Calculated properties

| crystal | space group | measured | theory | remark | result |
|---|---|---|---|---|---|
| ZIS | C2/m, #12 | ZnIn2S4 (R3m): volume 22.65 Å³/atom (diffraction) | GGA-PBE | - | cell volume per atom 21.4 A^3/atom |
| Al2BeGeO6 | P2_1, #4 | - | r2SCAN meta-GGA | - | G-modulus 149.8 GPa; Young's modulus 371 GPa |
| AuAgCs2O2 | C2/m, #12 | - | r2SCAN meta-GGA | - | cell volume per atom 30.3 A^3/atom |
| Au6GdSi2 | I4/mmm, #139 | - | GGA-PBE | - | magnetic moment per atom 0.00 μB/atom |
| Zr2VI6 | R-3m | - | r2SCAN+rVV10 | - | cell volume per atom 31.1 A^3/atom |
| NiRb2H2 | I4/mmm, #139 | - | r2SCAN meta-GGA | - | magnetic moment per atom 0.00 μB/atom |
| Nb3GeN | Cmcm, #63 | - | r2SCAN meta-GGA | - | bulk modulus 226 GPa |
| BiCuO2 | P21/m | - | GGA-PBE | - | computed band gap 0.93 eV |
| cubic SnK2I6 | - | - | HSE06 with spin-orbit coupling | - | computed band gap 0.51 eV |
| TaTl4S4I | P6_3, #173 | - | r2SCAN+rVV10 | - | cell volume per atom 32.1 A^3/atom |
| TcTi4B2As | I4/mcm, #140 | - | r2SCAN meta-GGA | - | E_f -0.94 eV per atom |
| Cr2Li8O9 | P-1, #2 | - | r2SCAN meta-GGA | the magnetic order is undecided | magnetic moment per atom 0.11 μB/atom |